crystal; symmetry; functional; calculated band gap [eV]; measured
PtCoF6; #148; HSE06; 3.69; -
Sc(OH)2Br; P21/c; r2SCAN+rVV10; 4.37; -
Au2AgK3Sb2; #12; r2SCAN; 1.13; -
alpha-Zn2BaAs2; -; DD-RSH-CAM with spin-orbit coupling; 0.64; Zn2BaAs2 (tetragonal ThCr2Si2-type (beta), I4/mmm): band gap = 0.23 eV (ceramic, four-probe dc conductivity)
WVKBr6; #146; HSE06; 3.11; -
Be3Cl2F4; #15; r2SCAN; 7.18; -
Zn2BPN4; I-4; HSE06; 4.47; -
TlAlCrF7; Pc; r2SCAN+rVV10; 2.94; -